Calculated properties

Formula & Space group & Case & Method & Remark & Result & lab value \\
\hline
TiNb & Pm-3m & - & PBEsol & - & calculated band gap 0.00 eV & - \\
stannite-type Cu$_{2}$HgGeS$_{4}$ & - & - & LDA & - & minimum optical phonon frequency ω$_{min}$ at the Γ point (imaginary modes negative) 45.21 1/cm & - \\
V$_{3}$Mn$_{3}$Ga$_{5}$ & #194 & - & PBE & - & E$_{form}$ -0.11 eV/atom & - \\
TaGe & #216 & - & SevenNet-l3i5 (machine-learned potential) & doubtful: the cell is unstable against strain in DFT & elastic stiffness coefficient c$_{11}$ 89.63 GPa; elastic stiffness coefficient c$_{12}$ 108.6 GPa; elastic stiffness coefficient c$_{44}$ -22.38 GPa & - \\
ordered Ge$_{0.2}$Si$_{0.8}$ & #160 & -2.25% uniaxial strain along [11-20] & PBEsol & - & lattice parameter along the a axis 3.869 angstrom; lattice parameter c 47.57 angstrom; volumetric mass density 3.033 g/cm3; average nearest-neighbour interatomic distance 2.351 angstrom; shortest Si nearest-neighbour distance 2.345 angstrom; longest center-to-vertex distance in the Si coordination polyhedron 2.399 angstrom & - \\
ordered PdSi$_{0.25}$Ge$_{0.75}$ & #11 & at 9 GPa & PBE & - & density of electronic states g(E) within roughly 0.4 eV on either side of the Fermi level 0.268 states/eV per atom & - \\
Sb$_{3}$InO$_{4}$Se$_{2}$ & #38 & at 4 GPa & PET-OMat-S (machine-learned potential) & - & cell volume per atom 16.4 Å3/atom & - \\
lacunar spinel V$_{4}$GaS$_{8}$ & #216 & - & LDA & - & largest single-site spin moment (m$_{max}$) 1.181 Bohr magnetons & V4GaS8 (rhombohedral lacunar spinel, R3m): ordered moment 0.22 μB (for V, 1.5 K, powder neutron diffraction) \\
KRbCd$_{2}$O$_{3}$ & #166 & at 3 GPa & PBE & - & relative volume variation -19.64 % & - \\
alpha-LiAlO2 & R-3m & -0.5% uniaxial strain along [0001] & PET-OMat-S (machine-learned potential) & - & cell volume per atom 8.2 Å3/atom & unstrained LiAlO2 (P41212): volume 10.43 Å³/atom (345 K, diffraction) \\
face-centered cubic Co & - & - & r2SCAN & - & elastic stiffness coefficient c$_{12}$ 175.9 GPa; elastic stiffness coefficient c$_{44}$ 161.5 GPa; largest single-site spin moment (m$_{max}$) 1.963 Bohr magnetons; Voigt-Reuss-Hill Poisson ratio ν$_{VRH}$ 0.289; longitudinal sound velocity v$_{l}$ (polycrystalline) 6.241 km s⁻¹; polycrystalline transverse sound velocity 3.397 km s⁻¹ & C12 160 GPa (298 K), C44 92 GPa (298 K), Poisson's ratio 0.337 (β (fcc), 298 K); Co (P63/mmc): longitudinal speed of sound 5.827 km/s (298 K), transverse speed of sound 3000 m/s; Co (cubic close-packed (fcc), nanocrystalline, Fm-3m): ordered moment 1.8 μB (film, 21.6 nm, for Co, 300 K, SQUID magnetometry) \\
Co2SiO4 & Fd-3m & at 8 GPa & PBE & - & cell volume per atom 9.3 Å3/atom & Co2SiO4 (Pnma) at ambient pressure: volume 10.56 Å³/atom (diffraction) \\
Si$_{6}$CGe$_{5}$ & #156 & +3% biaxial strain in the (0001) plane & PBEsol & - & calculated band gap 0.00 eV & - \\
RuCo$_{3}$Si$_{4}$ & #146 & +1% biaxial strain in the (0001) plane & MACE-MPA-0 (machine-learned potential) & - & cell volume per atom 11.6 Å3/atom & - \\
Sn3Ge3Si6N16 & P1 & -1.5% biaxial strain in the (010) plane & PBEsol & doubtful & hole conductivity effective mass (directional harmonic mean) 1.556 m₀ & - \\
MnP-type PdGe & - & - & PBE & - & density of electronic states g(E) within roughly 0.2 eV on either side of the Fermi level 0.304 states/eV per atom & - \\
Ni$_{8}$CO & #123 & +2% uniaxial strain along [001] & PET-OMat-S (machine-learned potential) & - & strain energy 2.031 meV/atom; uniaxial stress (tension positive) 2.892 GPa & - \\
Ga2SbAs & P-4m2 & - & LDA & - & lattice parameter along the a axis 4.133 angstrom; lattice parameter c 17.46 angstrom; volumetric mass density 5.615 g/cm3; average nearest-neighbour interatomic distance 2.518 angstrom & - \\
PbSnAs$_{2}$ & #160 & - & LDA & - & E$_{form}$ 0.08 eV/atom & - \\
Pr8CoGa3 & P63mc & - & PBE & - & cell volume per atom 28.5 Å3/atom & - \\
Rb$_{2}$Sn$_{2}$H$_{5}$Br & #123 & at 1 GPa & WC & doubtful & density of electronic states g(E) within roughly 0.2 eV on either side of the Fermi level 0.082 states/eV per atom & - \\
HfC$_{2}$ & #191 & - & PBE & - & cell volume per atom 9.6 Å3/atom & - \\
ordered Sn$_{0.5}$Ge$_{0.5}$ & #216 & - & PBEsol & - & incompressibility 53 GPa & - \\
In$_{2}$GeSiO$_{7}$ & #8 & - & PBEsol & - & calculated band gap 2.46 eV & - \\
GdYPt$_{2}$Bi$_{2}$ & #160 & - & PBEsol & - & lattice parameter along the a axis 4.715 angstrom; lattice parameter c 23.09 angstrom; volumetric mass density 11.82 g/cm3; average nearest-neighbour interatomic distance 2.879 angstrom & - \\
WSe2 & - & sheet, +4% biaxial strain in its plane & HSE06 & - & electron affinity (EA) 4.00 eV & - \\
TiCu & C2/m & - & PBE & - & E$_{form}$ 0.04 eV/atom & TiCu (P4/nmm): formation enthalpy -22.25 kJ/mol (calorimetry) \\
Ga$_{3}$NAs$_{2}$ & #156 & on the lattice of Ga3NSb2 & PBE & - & density of electronic states g(E) within roughly 0.2 eV on either side of the Fermi level 0.142 states/eV per atom & - \\
ordered Hf$_{0.25}$Zr$_{0.75}$O$_{2}$ & #111 & - & HSE06@PBE & - & calculated minimum direct band gap 6.232 eV & - \\
Ti3Pt2NiGe3 & I-4m2 & +2.4% biaxial strain in the (001) plane & PBE & - & cell volume per atom 17.4 Å3/atom & - \\
MoSSe & - & 2D sheet, +2% uniaxial strain in its plane, at right angles to a shortest lattice vector, other dimensions held & PBEsol & - & calculated minimum direct band gap 1.583 eV & - \\
Cu$_{2}$InScO$_{4}$ & #10 & - & PBE & - & conduction-band effective mass 0.65 m₀ & - \\